## tin copper oxide (SnCuO₂) (space group Pm), neutral Cu vacancy (V_Cu) (site 2 of 3), 24-atom cell, μ_i = μ_i(pure element)
WC results
remark: doubtful: it includes the strain energy of another functional's geometry
formation energy E_f: 1.35 eV

## ordered Si₀.₅Ge₂.₅N₄ (space group Pm)
GGA-PBE results
volumetric mass density: 4.831 g/cm^3
mean nearest-neighbor separation: 1.821 Å
lattice parameter a: 8.040 Å
unit-cell edge length b: 3.081 Å
unit-cell edge length c: 8.055 Å
cell angle beta (conventional cell): 119.9 °

## B1 ZnO(001) surface, 10.7 Å thick film
vdW-DF-cx results
theoretical band-gap energy: 0.99 eV
measured: bulk ZnO (hexagonal): band gap 3.2 eV (300 K, direct)

## cesium copper oxide (Cs₃CuO) (space group P6₃/mmc)
PBE+D3(BJ) results
remark: doubtful
electron effective mass m*: 0.72 m_e

## BaSrMnSnO6 (space group P3m1)
AM05+U results
remark: doubtful: the cell and its end members may not have kept one structure
mixing energy relative to Ba₂MnSnO₆ and Sr₂MnSnO₆ in the P3̄m1 structure: 5.572 meV/atom

## spinel CuCr₂Se₄, neutral interstitial N (Nᵢ), 28-atom cell, μ_i = μ_i(pure element)
r²SCAN results
remark: doubtful: it includes the strain energy of another functional's geometry
formation energy E_f: 3.28 eV

## Hf₂CH (space group R3̄m)
GGA-PBEsol results
atomic volume: 12.0 A^3/atom

## Cs₄NaLiGa₂Cl₁₂ (space group R3m)
r2SCAN+D3(BJ) results
remark: doubtful: it includes the strain energy of another functional's geometry
mixing energy relative to Cs₂LiGaCl₆ and Cs₂NaGaCl₆ in the R3̄m structure: 0.444 meV/atom

## Ni-Li-Ga compound Ni₅Li₄Ga (space group P4/m), (110) surface, 13.2 Å thick film
GGA-PBE results
near-Fermi-level density of states (DOS, window half-width ≈ 0.2 eV): 0.638 states/eV per atom

## ordered In₀.₅Ga₀.₅P (space group Pmn2₁), Si substituting for Ga (Si_Ga), -2.25% biaxial strain in the (001) plane, 1/8 doping
SevenNet-l3i5 (machine-learned potential) results
ΔE_sub: 0.35 eV

## PbCd₅Se₃S₂Te (space group Cm)
GGA-PBEsol results
electron effective mass m*: 0.24 m_e

## pyrite-type HAlO₂, N substituting for O (N_O), 1 out of 16
GGA-PBEsol results
net μ_spin per cell: 1 μB
largest local magnetic moment (spin contribution): 0.300 μB

## Li2TaNbO6 (space group R3)
HSEsol results
theoretical widest DOS gap near the Fermi level E_F: 5.007 eV
theoretical electronic gap between occupied and empty levels: 5.007 eV

## PbSi₄CGe₄ (space group Imm2)
GGA-PBE results
remark: doubtful
near-Fermi-level density of states (DOS, window half-width ≈ 0.4 eV): 0.154 states/eV per atom

## HfZrN2 (space group C2/m), O substituting for N (next to 2 Hf and 4 Zr), 6.25% O
GGA-PBE results
near-Fermi-level density of states (DOS, window half-width ≈ 0.4 eV): 0.326 states/eV per atom

## CdI2-type FeBr₂, Ag substituting for Fe (Ag_Fe), dopant: Ag, 25%
r2SCAN+rVV10 results
near-Fermi-level density of states (DOS, window half-width ≈ 0.4 eV): 0.624 states/eV per atom
degree of spin polarisation around E_F: -86.70 %
net μ_spin per cell: 13.01 μB
largest local magnetic moment (spin contribution): 3.723 μB

## MgZn₃Si₄N₈ (space group P1)
MACE-MPA-0 (machine-learned potential) results
atomic volume: 10.7 A^3/atom

## hexagonal H₄NF(101̄0) surface, 3.8 Å thick film
r²SCAN results
theoretical band-gap energy: 6.45 eV

## WMoS4 (space group Pm), sheet, 3 layers
LDA results
remark: doubtful
ionisation energy: 5.49 eV

## Hf3S4Se2, sheet
GGA-PBE results
electron affinity (EA): 5.03 eV

## titanium vanadium oxide (TiVO₄) (space group Pmn2₁), (100) surface, 7.4 Å thick film
GGA-PBEsol results
net spin moment: 0.17 μB/atom

## Ge₂CSi₇ (space group Cm)
GGA-PBE results
volumetric mass density: 3.165 g/cm^3
mean nearest-neighbor separation: 2.201 Å
lattice parameter a: 19.55 Å
unit-cell edge length b: 3.734 Å
unit-cell edge length c: 5.281 Å
cell angle beta (conventional cell): 105.6 °

## Si₂GeN₄ (space group P1), neutral N vacancy (V_N) (site 8 of 16), 28-atom cell, μ_i = μ_i(pure element)
r²SCAN results
remark: doubtful
formation energy E_f: 4.76 eV

## LiPSe₂ (space group Cc), I substituting for Se (I_Se) (2-fold site), biaxially strained by +2.4% in the ordered crystal's own (100) plane, 1 out of 16
GGA-PBE results
lattice parameter a: 12.40 Å
unit-cell edge length b: 5.703 Å
unit-cell edge length c: 5.667 Å
average distance from the impurity site to the 2 nearest atoms: 2.935 Å
ΔV/V (per-atom volumes): 0.304 %

## C49 TiSi₂(001) surface, 5.3 Å thick film
r²SCAN results
remark: doubtful: it includes the strain energy of another functional's geometry
γ_surf: 1.78 J/m2

## indium aluminum telluride (InAlTe₃) (space group R3̄)
GGA-PBEsol results
lattice parameter a: 7.190 Å
unit-cell edge length c: 19.52 Å
volumetric mass density: 5.981 g/cm^3
mean nearest-neighbor separation: 2.793 Å
minimum interatomic distance: 2.771 Å

## Al₄BiAs₂Sb(112̄0) surface (space group R3m), 4.3 Å thick film
PBE+D3 results
remark: doubtful: it includes the strain energy of another functional's geometry
γ_surf: 0.59 J/m2

## CdCl2 (space group R-3m)
r2SCAN+D4 results
atomic volume: 25.1 A^3/atom
measured: volume 24.94 Å³/atom (diffraction)

## nickel aluminum oxide (NiAl₂O₄) (space group Fd3̄m)
revPBE results
remark: doubtful
near-Fermi-level density of states (DOS, window half-width ≈ 0.4 eV): 0.415 states/eV per atom
degree of spin polarisation around E_F: -99.99 %

## ordered In₀.₂₅Al₀.₇₅N(112̄0) surface (space group P3m1), 4.8 Å thick film
GGA-PBEsol results
mean nearest-neighbor separation: 1.866 Å
slab thickness between the outermost nuclei: 3.679 Å
minimum interatomic distance: 1.792 Å

## GeSi₂ (space group C2/m), neutral Si vacancy (V_Si) (next to 2 Ge and 2 Si), -3% equibiaxial strain in (001) ∥ cubic {311}, supercell size: 36 atoms
GGA-PBEsol results
average nearest-neighbor outward relaxation at the defect site: -0.374 Å
max. displacement of host atoms: 0.629 Å

## HfZrTiGeO₈ (space group I4̄), neutral O self-interstitial (Oᵢ), 24-atom cell, μ_i = μ_i(pure element)
r²SCAN results
remark: doubtful: it includes the strain energy of another functional's geometry
formation energy E_f: 2.37 eV